DFT results

Formula	Space group	System	Method	Remark	Result	expt.
Mg3N2	No. 167	-	HSE06 hybrid DFT	-	calculated minimum direct band gap 2.344 eV	Mg3N2 (Ia-3): band gap = 2.8 eV
Cd6S5Te	No. 5	(1 0 0) surface plane, film thickness 12.6 Å	HSE06@PBE	-	calculated minimum direct band gap 2.046 eV	-
CuAlSTe	Cc	(010) surface, 7.9 Å film	PBEsol+D3(BJ)	-	calculated minimum direct band gap 1.654 eV	-
InGaS2Se	No. 36	-	DFT-LDA	-	calculated minimum direct band gap 1.525 eV	-
Mg3Se2Te	No. 9	(0 1 0) surface plane, film thickness 6.5 Å	HISS	-	calculated minimum direct band gap 3.704 eV	-
Na2CdTiO4	No. 82	(1 0 0) surface plane, film thickness 12.7 Å	DFT (PBEsol)	-	calculated minimum direct band gap 2.392 eV	-
pyrite-type FeTe2	-	(0 0 1) surface plane, film thickness 6.2 Å	DFT-LDA	doubtful: the gap is so narrow that the bands may be crossed or inverted	calculated minimum direct band gap 0.106 eV	-
Mg3H4Si2O9	P31m	-	r2SCAN+rVV10	-	calculated minimum direct band gap 4.985 eV	-
ordered Sn0.5Ge0.5	No. 4	(0 0 1) surface plane, H-terminated 15.1 Å slab	HSE06 hybrid DFT	-	calculated minimum direct band gap 1.197 eV; excess energy per unit surface area vs. the bulk and free H2 molecules 0.654 J/m^2	-
Pb2SnS3	No. 59	-	r2SCAN meta-GGA	-	calculated minimum direct band gap 0.925 eV	-
AgCd2GaSe4	Cm	(010) surface, 8.4 Å film	HSE03	-	calculated minimum direct band gap 1.868 eV	bulk AgCd2GaSe4 (Pmn21): band gap = 1.7 eV (293 K, optical absorption edge)
Ba2ZnAsSb	No. 11	(0 1 0) surface plane, film thickness 11.5 Å	DFT (PBEsol)	-	calculated minimum direct band gap 0.689 eV	-